Compound & Symmetry & Case & Functional & Remark & Result & experimental value \\
\hline
BaSrTi2O6 & I4mm & +1.2% biaxial strain in the (001) plane & rigid-ion Morse (force field) & doubtful & volume 12.6 Å³/atom & - \\
ordered Mg$_{0.5}$Cd$_{0.5}$SnO$_3$ & R3 & (11-20) in-plane biaxial strain of -0.75% & DFT-PBE & - & volume 12.5 Å³/atom & - \\
Sr$_2$TaSnO$_6$ & P4/mmm & at p = 2.5 GPa & DFT-r2SCAN & - & density of states within about 0.2 eV of the Fermi level 0.200 states/eV per atom & - \\
NiCu2Al3 & P-3m1 & - & DFT-PBE & - & lattice constant a 4.172 Å; lattice constant c 5.116 Å; density 5.744 g/cm³; mean distance to the nearest neighbour 2.532 Å & - \\
ScGaInAlO$_6$ & Cm & under uniaxial strain of +1.6% in the [010] direction, other dimensions fixed & DFT-PBEsol & - & mean electron effective mass 0.33 m_e & - \\
wurtzite ZnS & P6$_3$mc & - & DFT-PBEsol & - & volume 19.2 Å³/atom & volume 19.81 Å³/atom (diffraction) \\
VNiSi & F-43m & - & DFT-PBEsol & - & volume 13.3 Å³/atom & - \\
RuGe & Pm-3m & - & DFT-PBE & - & shear modulus (Hill average) 71.63 GPa; Young's modulus (Hill average) 193.1 GPa; elastic constant C11 393.3 GPa; elastic constant C12 121.1 GPa; elastic constant C44 45.21 GPa; Poisson's ratio (Hill average) 0.348 & - \\